{"formula": "Li2InFeSe4", "sg": "F222", "xc": "GGA-PBE", "volume [Å³/atom]": 21}
{"formula": "CsCl-type CuZr", "case": "-1.5% biaxial strain in the (111) plane", "xc": "EAM (force field)", "energy relative to the unstrained cell [meV/atom]": 6.163, "mean in-plane stress, positive in tension [GPa]": -4.052}
{"formula": "spinel trinickel tetrasulfide", "case": "-0.8% biaxial strain in the (001) plane", "measured": "unstrained Ni3S4 (Fd-3m): volume = 16.05 Å³/atom (diffraction)", "xc": "SevenNet-l3i5 (machine-learned potential)", "volume [Å³/atom]": 15}
{"formula": "Pb₂CGe", "sg": "R3m", "xc": "PET-MAD-S 1.6 (machine-learned potential)", "volume [Å³/atom]": 25}